Compound  Space group  Case  Theory  Remark  Result  experiment
Ta2AsPO10  C2, monoclinic  -  r²SCANh  -  calculated band gap 5.01 eV  -
Zr  -  (10-10) film, about 11 Å thick, with Ti for the outermost Zr  PBE  -  total magnetic moment per atom 0.34 μ_B/atom  -
Pb2SSe (100) surface  P4/nmm, tetragonal  thickness t = 8.6 Å  r2SCAN  -  IP 4.69 eV  -
Ga4TeSe3  P2/m, monoclinic  sheet, 1-layer slab  HSE06@PBE  -  calculated minimum vertical band gap 2.407 eV  -
CdZnGeO4  Pmma  -  PW91  doubtful: it includes the strain energy of another functional's geometry  formation energy -1.37 eV per atom  -
SiGe5C4  Cm, monoclinic  -  PBEsol  -  density of states within about 0.4 eV of the Fermi energy 0.202 states/eV per atom  -
MoWTe4  P-6m2, hexagonal  substitutional arsenic impurity at the tellurium site (AsTe) (next to 3 W), 1 in every 16 substituted  LDA  -  calculated largest eigenvalue gap in the neighborhood of the Fermi level 0.355 eV; calculated ε(lowest unoccupied) − ε(highest occupied) 0.000 eV  -
Ga2InAlS6  R3, rhombohedral  -  PW91  -  cell volume per atom 19.5 Å3/atom  -
orthorhombic nickel germanide (001) surface  -  thickness t = 8.6 Å  PBEsol  -  mean nearest-neighbour distance 2.331 Å; slab thickness d between the centres of the outermost atoms 7.487 Å; shortest interatomic distance 2.320 Å  -
W4TaY  F-43m, cubic  neutral antisite tantalum on the tungsten sublattice (TaW), pure-element reservoirs, 24-atom supercell  MACE-MPA-0 (machine-learned potential)  -  E_f 0.27 eV  -
Sr4BaO5 (010) surface  Immm, orthorhombic  thickness t = 7.8 Å  PBEsol  -  IP 3.39 eV  -
Sb2AsS2  C2/m  -  r2SCAN  doubtful: the average over energy may be far from the value at the Fermi level itself, and can even change the other way  density of states within about 0.4 eV of the Fermi energy 0.014 states/eV per atom  -
Na2S  Fm-3m  (110) surface, 15.8 Å film  HSE06@PBE  -  IP 5.36 eV  -
Zr3NbC4  R-3m  -  PBE  -  formation energy -0.86 eV per atom  -
Bi2SSeTe  R3m, rhombohedral  sheet, 2-layer stack  PBE+D3(BJ)  doubtful  EA 5.29 eV  -
iron carbide  Pnma, orthorhombic  substitutional cobalt impurity at the iron site (CoFe) (13-fold site), 1 in every 24 substituted  PET-OMat-S (machine-learned potential)  -  ΔE_sub 0.02 eV  -
zinc silicon nitride (11-20) surface  R-3m, rhombohedral  thickness t = 4.3 Å  PBE  -  calculated band gap 0.00 eV  -
CuAu-ordered GaInSb2  -  -  PET-MAD-S 1.6+D3(BJ) (machine-learned potential)  -  C44 31.74 GPa; ν_VRH 0.280; polycrystalline P-wave velocity 3.708 km s⁻¹; polycrystalline shear wave velocity 2.049 km s⁻¹; θD from elastic constants 215.5 K  -
Ga2AsSb  P3m1, trigonal  -  MACE-MPA-0 (machine-learned potential)  -  cell volume per atom 26.9 Å3/atom  -
HfSnGeSiO8  Pmmm  -  HSE06  -  calculated band gap 3.23 eV  -
Cd3MnTe4  Pmm2  Bi substituting for Te (next to 3 Cd and 1 Mn), 1 in 16  r2SCAN  -  net spin magnetisation per cell 1 Bohr magnetons; largest local spin magnetic moment μ_spin 4.396 Bohr magnetons  -
Ga4InAs3Sb2  Cm, monoclinic  -  MACE-MPA-0 (machine-learned potential)  -  cell volume per atom 27.3 Å3/atom  -
hexagonal rhenium diboride (10-10) surface  P63/mmc, hexagonal  thickness t = 5.0 Å  PBE  -  mean nearest-neighbour distance 1.867 Å; slab thickness d between the centres of the outermost atoms 3.056 Å; shortest interatomic distance 1.703 Å  -
hcp Y  P63/mmc  neutral H interstitial, 36-atom cell  PBEsol  -  density of states within about 0.4 eV of the Fermi energy 1.579 states/eV per atom  -
TlSe  I4/mcm  (101) surface, 5.2 Å film  PET-OMAD-S (machine-learned potential)  doubtful: the cells may differ in a second way, such as a distortion that only some of them made, so their differences needn't come from the stated change  surface energy 0.25 J/m^2  -
Ge2SiC (11-20) surface  P3m1, trigonal  thickness t = 7.2 Å  PBE  -  EA 4.50 eV  -
HfSeS  P-3m1  -  r²SCAN+D3(BJ)  -  unit cell dimension a 3.694 Å; unit-cell edge length c 24.16 Å  -
PbGe  F-43m, cubic  neutral germanium vacancy (VGe), 32-site supercell  PBEsol  -  density of states within about 0.4 eV of the Fermi energy 0.354 states/eV per atom  -
NiPdSi2 (100) surface  Pmn21, orthorhombic  thickness t = 10.2 Å  PBEsol  -  mean nearest-neighbour distance 2.297 Å; slab thickness d between the centres of the outermost atoms 8.383 Å; shortest interatomic distance 2.204 Å  -
zinc gallate spinel  -  substitutional copper impurity at the zinc site (CuZn), 1 in every 4 substituted  PBEsol  -  unit cell dimension a 8.338 Å; doped-site bond distance d_avg, averaged over the 4 nearest neighbours 1.968 Å; lattice volume change on a per-atom basis -0.049 %  -
SnGeS2Se2  Pm, monoclinic  -  r²SCAN+rVV10  -  electron effective mass 0.41 mₑ  -
gamma-aluminum hydride (100) surface  -  thickness t = 8.1 Å  PBEsol  -  calculated minimum vertical band gap 2.874 eV  bulk AlH3 (R-3c): optical gap = 3.72 eV (powder, UV-vis diffuse reflectance absorption edge)